First-principles data

- CoAg6 (R-3m): MACE-MPA-0 (machine-learned potential) bulk modulus K 92 GPa
- TiNb3S8 (P-3m1): r²SCAN+rVV10 computed band-gap energy 0.0 eV
- InAlS2 (R-3m): optB88-vdW bulk modulus K 57 GPa
- BiAsTe3 (P2_1/m): PBEsol harmonic mean of the directional hole effective masses 0.476 m_e
- Zn2Ge2PAs3 (P1), P1 order: r2SCAN total-energy difference E − E(ordered C2) 42.21 meV atom⁻¹
- Ba2HfZrF12 (C222): r2SCAN (remark: doubtful) harmonic mean of the directional hole effective masses 1.879 m_e
- RbYIn2I6 (R3): r²SCAN-L (remark: doubtful) electron effective mass 1.94 m_e
- V3S5Se (P3m1): TM DOS near E_F (about ±0.2 eV) 0.381 states/eV per atom, near-E_F spin polarization -54.16 %, maximum spin magnetic moment on a single atom 0.843 μB
- CdHgZn2Te4 (Pm), +1.2% biaxial strain in the (001) plane: PBEsol volume per atom 31 Å^3/atom
- Hf2ZrTiN4 (Pmmm): HSE06 ΔH_f -1.8 eV/atom
- gray As, at 0.5 GPa: PBEsol+D3(BJ) DOS near E_F (about ±0.2 eV) 0.091 states/eV per atom
- ordered Hf0.75Zr0.25S2 (R-3m), +2.4% uniaxial strain along [1-100]: SCAN0 (remark: doubtful: the step to a band edge, which was taken from another method's bands, may not hold here) computed band-gap energy 2.7 eV
- Rb2MgIBr3 (Immm): HSE06 volume per atom 38 Å^3/atom
- Se2F (C2/m): r²SCAN+D3(BJ) volume per atom 20 Å^3/atom
- SiCl2F3I (Cmce): rVV10 harmonic mean of the directional hole effective masses 1.329 m_e
- Ir4Cu3Al (I4/mmm): PET-OMAD-S (machine-learned potential) (remark: without LO-TO splitting) maximum zone-center phonon frequency (no LO-TO splitting) 354 1/cm
- LaFeO3 (R-3c), spins up-down-up-down: HSE12s magnetic moment per atom 0.0 μ_B/atom; vs observed: LaFeO3 (orthorhombic perovskite, Pnma): saturation moment per atom 0.0088 μB (single crystal, in a saturating field, weak ferromagnetic moment of canted antiferromagnet)
- Zr3TiTa2Ge4 (Amm2): r2SCAN volume per atom 18 Å^3/atom
- Hf2LiNi3Al2 (P3m1): MACE-MPA-0 (machine-learned potential) c44 54.53 GPa, Voigt-Reuss-Hill Poisson ratio ν_VRH 0.287, longitudinal sound velocity v_l (polycrystalline) 4.944 km s⁻¹, speed of sound (shear waves, polycrystal) 2.700 km s⁻¹, elastic-constant Debye temperature T_D 365.8 K
- Ba3SrFe2Se9 (P3m1), at 3 GPa: HSE12s (remark: not the ground state) DOS near E_F (about ±0.4 eV) 0.329 states/eV per atom, near-E_F spin polarization -2.40 %, maximum spin magnetic moment on a single atom 3.856 μB
- C4H10N2S4 (P2_1/c), +3% shear strain between [010] and [001]: r²SCAN+D4 computed band-gap energy 0.6 eV
- L12 VRh3, +0.8% biaxial strain in the (111) plane: WC DOS near E_F (about ±0.2 eV) 0.615 states/eV per atom, average Fermi velocity 4.741 10⁵ m/s
- Sn4PbSiN2 (P2/m): WC DOS near E_F (about ±0.2 eV) 0.408 states/eV per atom
- Bi2Te3 (Imm2): PBEsol+D3 volume per atom 33 Å^3/atom; vs observed: Bi2Te3 (R-3m): volume 33.87 Å³/atom (diffraction)
- AuCuPdSn (Ama2): r2SCAN volume per atom 16 Å^3/atom
- β-oxygen (O), at 1.5 GPa: HSE06+D3 magnetic moment per atom 1.0 μ_B/atom
- Ti3S5Se (P3m1): PET-OMat-S (machine-learned potential) (remark: doubtful: it includes the strain energy of another functional's geometry) ΔH_f -1.1 eV/atom
- Ba2PdLi3Ga4 (P-4m2): WC DOS near E_F (about ±0.2 eV) 0.681 states/eV per atom
- MoFeIrPb (R3m): r²SCAN-L DOS near E_F (about ±0.4 eV) 0.834 states/eV per atom, maximum spin magnetic moment on a single atom 2.769 μB
- NbPdSi (Pnma), +2% biaxial strain in the (001) plane: r2SCAN maximum distance from Pd to its first-shell neighbors 2.550 angstrom, strain along the (001) plane normal -1.655 %
- CaCu5-type GdCo5: PBEsol (remark: not the ground state) magnetic moment per atom 2.3 μ_B/atom; vs observed: saturation moment per atom 0.2283 μB (low-temperature experimental moment)
- Y4AuZn (P4/mmm): PBEsol ΔH_f -0.4 eV/atom